Simulation summary

villiaumite (sodium fluoride), under biaxial strain of +1% in the (111) plane | r²SCAN | calculated lowest direct bandgap: 6.864 eV; vs expt.: unstrained NaF (Fm-3m): band gap 11.5 eV
Cu2InGaS4 (I-4), on the lattice of Cu2InGaSe4 | mBJ | calculated lowest direct bandgap: 0.473 eV
ordered Hf0.5Zr0.25Ti0.25O2 (C222) | GW (G0W0 from PBEsol) | calculated lowest direct bandgap: 4.914 eV
ordered InGa0.5Al0.5O3 (R3) | PBEsol | calculated lowest direct bandgap: 2.265 eV
wurtzite indium nitride | PBE0 | calculated lowest direct bandgap: 1.354 eV; vs expt.: band gap 0.7 eV (300 K, direct)
InGaScAlS6 (R3) | r²SCAN | calculated lowest direct bandgap: 2.057 eV
ordered Hf0.5Zr0.5S2, 2D sheet, +3% in-plane uniaxial strain perpendicular to the shortest lattice vector | WC+SOC | calculated lowest direct bandgap: 1.123 eV
ordered SnS0.5Se1.5 (P3m1) | GW (G0W0 from PBE) | calculated lowest direct bandgap: 1.402 eV
SnGe2O6 (C2/c) | HSE06@PBE | calculated lowest direct bandgap: 4.173 eV
Na6Sn2S7 (C2/c), under biaxial strain of -0.75% in the (100) plane | PBE | calculated lowest direct bandgap: 2.044 eV
Ba3ZrSn2O9 (P4/mmm), +1% uniaxial strain along [001] | rev-vdW-DF2 | calculated lowest direct bandgap: 1.639 eV
ordered In0.25Ga0.25Al0.5Sb (Pmm2), P = 2 GPa | PBE | calculated lowest direct bandgap: 0.540 eV
ordered K0.5Na0.5ZnF3 (Fm-3m) | HSE03 | calculated lowest direct bandgap: 5.519 eV
ordered In0.5GaAl0.5O3 (Cm), under biaxial strain of -0.8% in the (001) plane | HSE06@PBE | calculated lowest direct bandgap: 4.179 eV
Ba3ZrTi2O9 (Cmm2) | TPSS | calculated lowest direct bandgap: 2.621 eV
InAl3Sb4 (Pmm2), -1.5% biaxial strain in the (100) plane | PBEsol | calculated lowest direct bandgap: 0.738 eV
lanthanum lutetium oxide (P3m1) | HSE03 | calculated lowest direct bandgap: 5.679 eV; vs expt.: LaLuO3 (perovskite, Pnma): optical gap 5.6 eV
ordered MoS1.5Se0.5, 2D sheet | HSE06@PBE | calculated lowest direct bandgap: 2.259 eV
ordered W0.5Mo0.5Te2 (P-6m2) | GW (G0W0 from PBE) | calculated lowest direct bandgap: 1.251 eV
Al3SbAs2 (P3m1) | LDA | calculated lowest direct bandgap: 0.847 eV
wurtzite magnesium telluride | HSE06@PBE | calculated lowest direct bandgap: 3.284 eV; vs expt.: band gap 3.49 eV (β, wurtzite, direct)
InGaO3 (R3c) | PBEsol | calculated lowest direct bandgap: 1.510 eV; vs expt.: InGaO3 (β-Ga2O3 type, C2/m): band gap 3.3 eV (approximate)
CaMg2Sb2 (P-3m1) | GW (G0W0 from LDA) | calculated lowest direct bandgap: 1.962 eV
zinc-blende ZnS, under biaxial strain of +1.5% in the (001) plane | HSE06@PBE | calculated lowest direct bandgap: 3.264 eV; vs expt.: unstrained ZnS (sphalerite, F-43m): band gap 3.54 eV (298 K)
Ce2ZrO6 (P-3m1), +1.6% biaxial strain parallel to (0001), zero out-of-plane strain | HSE06 | calculated lowest direct bandgap: 3.178 eV
KYS2 (R-3m), under biaxial strain of -3% in the (0001) plane | HSE06@PBE | calculated lowest direct bandgap: 3.950 eV
Ga3P2N, 2D sheet | r²SCAN | calculated lowest direct bandgap: 1.538 eV
GaAl6As7 (R3m) | PBE+D3(BJ) | calculated lowest direct bandgap: 1.209 eV
zinc metastannate (R32) | PBEsol | calculated lowest direct bandgap: 1.198 eV; vs expt.: ZnSnO3 (R-3): optical gap 3.7 eV (at an unstated temperature, by optical absorption)
YIn2N3 (C2/c) | BLYP | calculated lowest direct bandgap: 1.047 eV
ordered Mg2HfSi0.5Ge0.5N4 (P1) | HSE06@PBE | calculated lowest direct bandgap: 4.191 eV
WSeTe, sheet, -2.4% biaxial strain in its plane | PBEsol | calculated lowest direct bandgap: 1.289 eV